Simulation summary

Task: estimate the PET-OMAD-S (machine-learned potential) result for MgAgAs-type LuNiSb (external pressure of 4 GPa).
Answer: average volume per atom 19.1 A^3/atom
Experiment gives LuNiSb (F-43m) at ambient pressure a volume of 20.04 Å³/atom (diffraction).

Task: estimate the HSEsol result for Ti2InS (titanium indium sulfide) (R3m).
Answer: average volume per atom 16.9 A^3/atom

Q: What does PBEsol give for Hf3CN2 (Immm)?
A: The average volume per atom is 11.7 A^3/atom.

Q: What does LDA give for Ba3AlN3 (barium aluminum nitride) (P6_3/m)?
A: The average volume per atom is 21.6 A^3/atom.

Task: estimate the PBEsol result for ordered SnSe1.75S0.25 (R3m).
Answer: average volume per atom 26.0 A^3/atom

Q: What does PBEsol give for Sr3SiO5 (tristrontium silicate) (I4/mcm)?
A: The average volume per atom is 13.9 A^3/atom.
In the lab, Sr3SiO5 (P4/ncc) shows a volume of 14.44 Å³/atom (diffraction).

Q: What does HSE06 give for Ba2Y2AsP (Imma)?
A: The average volume per atom is 36.6 A^3/atom.

Q: What does LDA give for SrLaAg2Sb2 (P-3m1)?
A: The average volume per atom is 26.0 A^3/atom.